[r²SCAN+rVV10+SOC] Zn2MoWS8 [P2]: atomic volume = 20.4 Å^3/atom
[AM05] orthorhombic TiHfMoC3 (titanium hafnium molybdenum carbide) [No. 44]: atomic volume = 10.6 Å^3/atom
[OFR2] Ru7Rh [Fm-3m]: atomic volume = 13.5 Å^3/atom
[r²SCAN+D3(BJ)] monoclinic Sb4SSeTe4 [No. 8]: atomic volume = 30.2 Å^3/atom
[DFT (PBEsol)] trigonal RbLiZrF6 (rubidium lithium zirconium fluoride) [No. 149]: atomic volume = 17.2 Å^3/atom
[r²SCAN+D3(BJ)] orthorhombic La2OsPd intermetallic [No. 38]: atomic volume = 23.7 Å^3/atom
[rVV10] trigonal Sn2SiS3Se3 [No. 156]: atomic volume = 23.8 Å^3/atom
[r²SCAN+rVV10] rhombohedral MoRu4Co intermetallic [No. 146], biaxially strained by +0.8% in the (0001) plane: atomic volume = 13.3 Å^3/atom
[r2SCAN meta-GGA] Sr4CdHgAs4 [Cm]: atomic volume = 29.0 Å^3/atom
[DFT-LDA] tetragonal Cd2GeSe4 [No. 121]: atomic volume = 26.3 Å^3/atom
[r2SCAN meta-GGA] Al3BAs4 [R3m]: atomic volume = 20.7 Å^3/atom
[HSE06 hybrid DFT] trigonal YbCd2Sb2 (ytterbium cadmium antimonide) [No. 164]: atomic volume = 29.1 Å^3/atom
[r²SCAN+D3(BJ)] cubic BaSrZrPdO6 [No. 216]: atomic volume = 13.3 Å^3/atom
[SCAN+rVV10] orthorhombic InNbO4 (indium niobium oxide) [No. 65]: atomic volume = 12.3 Å^3/atom [experiment: InNbO4 (P2/c): volume 11.96 Å³/atom (diffraction)]
[HSE06 hybrid DFT] rhombohedral KCuF2 (potassium copper fluoride) [No. 166]: atomic volume = 21.6 Å^3/atom
[M06-SX] orthorhombic SiGe [No. 69]: atomic volume = 22.2 Å^3/atom
[DFT (PBEsol)] rhombohedral CoIrF6 (cobalt iridium fluoride) [No. 148], under 3 GPa: atomic volume = 11.5 Å^3/atom
[DFT-LDA] orthorhombic KSc2F7 (potassium scandium fluoride) [No. 65]: atomic volume = 13.2 Å^3/atom
[DFT (PBEsol)] orthorhombic Y2InSn intermetallic [No. 38]: atomic volume = 26.9 Å^3/atom
[r2SCAN meta-GGA] hexagonal PtAu intermetallic [No. 194]: atomic volume = 16.3 Å^3/atom
[AM05] cubic ZnY3C (zinc yttrium carbide) [No. 221]: atomic volume = 22.5 Å^3/atom
[r2SCAN meta-GGA] tetragonal Cs4TlBr5 (cesium thallium bromide) [No. 79]: atomic volume = 46.6 Å^3/atom
[HSE06 hybrid DFT] orthorhombic TaNb2V2 intermetallic [No. 63] (remark: doubtful: it relaxed to a cell whose proportions differ from the given one's by over 8%): atomic volume = 16.1 Å^3/atom
[r²SCAN+SOC] Zr3Si [Pm-3n]: atomic volume = 20.1 Å^3/atom
[vdW-DF-cx] Sr2NbO4 [I4/mmm], +2% uniaxial strain along [110]: atomic volume = 14.8 Å^3/atom
[DFT (PBEsol)] triclinic Mg3Hf4Zr2 intermetallic [No. 2]: atomic volume = 22.2 Å^3/atom
[r²SCAN-L] tetragonal Nb6WPt intermetallic [No. 139]: atomic volume = 17.5 Å^3/atom
[rVV10] trigonal HfPtSe3Te [No. 156], biaxially strained by +1.5% in the (0001) plane: atomic volume = 26.0 Å^3/atom
[DFT (PBEsol)] HgPb2Br4 [C2/m]: atomic volume = 36.6 Å^3/atom
[r2SCAN meta-GGA] cubic perovskite SrNiO3: atomic volume = 10.9 Å^3/atom
[r2SCAN meta-GGA] orthorhombic NbWAl intermetallic [No. 74]: atomic volume = 16.5 Å^3/atom
[r2SCAN meta-GGA] tetragonal Mo3W5 intermetallic [No. 119]: atomic volume = 15.8 Å^3/atom